DFT results

When cubic MoTa2Ti (Fm-3m) is calculated with r²SCAN, the average DOS within approximately ±0.2 eV of the Fermi level is 1.433 states/eV per atom, the average vF is 4.546 10⁵ m/s, the ħω_p (directional average) is 7.529 eV and the directionally averaged resistivity–mean free path product is 4.533 10⁻¹⁶ Ω m². When trigonal Pt2ZrSSe5 (P3m1) is calculated with HSE06+D3(BJ), the calculated VBM–CBM gap is 0.00 eV. When orthorhombic Sn3GaCo4 (Pmmm) is calculated with PET-OMat-S (machine-learned potential), the Hill shear modulus is 26.34 GPa, the E_VRH is 73.93 GPa, the highest zone-center phonon frequency of the computed cell is 223.1 1/cm, the νH is 0.404, the polycrystalline P-wave velocity is 4.194 km s⁻¹ and the isotropic aggregate VS is 1.686 km s⁻¹. We ran HISS+SOC on monoclinic BiSbTe3 (P2/m) (under 0.5 GPa pressure) (remark: doubtful: the k-points may have missed a band edge, or a crossing of bands) and found that its calculated min. direct gap is 0.363 eV. We ran PET-OMat-S (machine-learned potential) on hexagonal Be2Na2PAs (P-6m2) and found that its Hill shear modulus is 35.46 GPa, its E_VRH is 85.36 GPa, its elastic tensor component C11 is 159.7 GPa, its elastic tensor component C12 is 39.99 GPa, its elastic tensor component C13 is 8.00 GPa and its elastic tensor component C33 is 60.37 GPa. We ran r²SCAN on tetragonal W2ZrTa3 (P4/mmm) (at the lattice parameters of Ta3NbW2) and found that its lowest optical phonon frequency at Γ (imaginary shown as negative) is 63.43 1/cm. We ran PBEsol on cubic InScMgCa (F-43m) and found that its formation energy is -0.28 eV per atom. We ran HSE06+D3 on orthorhombic trifluorosilane (Cmc21) (under 3 GPa pressure) and found that its calculated VBM–CBM gap is 10.17 eV. When hexagonal VZr3Ta2N6 (P-6m2) is calculated with LAK, the formation energy is -1.37 eV per atom. When wolframite-type MgWO4 (P2/c) is calculated with PBEsol (remark: without LO-TO splitting), the maximum zone-center phonon frequency (no LO-TO splitting) is 902 1/cm. Experimentally, it has a highest zone-centre phonon of 917 cm⁻¹ (Raman spectroscopy). When orthorhombic Ba3SeTe2 (Immm) is calculated with r2SCAN+rVV10+SOC, the hole effective mass mh* harmonically averaged over directions is 0.436 m0. We ran AM05 on CuAlO2 (Pna21) and found that its electron band mass is 0.48 m0.